First-principles data

Q: What does DFT-PBEsol give for rhombohedral BaBiO3 in R-3?
A: The volume is 16.4 Å³ per atom.
In the lab, it shows a volume of 16.58 Å³/atom (diffraction).

Task: estimate the SevenNet-0 (machine-learned potential) result for rhombohedral Co5 Ni1 Rh2 in R3m, rhombohedral.
Answer: volume 11.8 Å³ per atom

Q: What does EAM (force field) give for rhombohedral Ag6 Al1 in R$\bar{3}$, rhombohedral?
A: The volume is 16.9 Å³ per atom.

Q: What does EAM (force field) give for tetragonal Pd2 Ti1 in I4/mmm, tetragonal (remark: doubtful: it relaxed to a cell whose proportions differ from the given one's by over 8%)?
A: The volume is 16.3 Å³ per atom.

Q: What does DFT-r2SCAN give for orthorhombic Al2 Ga2 Ru1 Sc3 Zn1 in Amm2, orthorhombic?
A: The volume is 17.5 Å³ per atom.

Task: estimate the DFT-r2SCAN result for trigonal Bi1 In2 Ni1 Pd1 in P3m1, trigonal.
Answer: volume 20.6 Å³ per atom

Q: What does DFT-r2SCAN give for tetragonal Ce2 In1 Pt2 in P4/mbm, tetragonal?
A: The volume is 22.9 Å³ per atom.

Q: What does DFT-PBEsol give for rhombohedral Ir1 Ti2 V3 in R$\bar{3}$m, rhombohedral?
A: The volume is 14.5 Å³ per atom.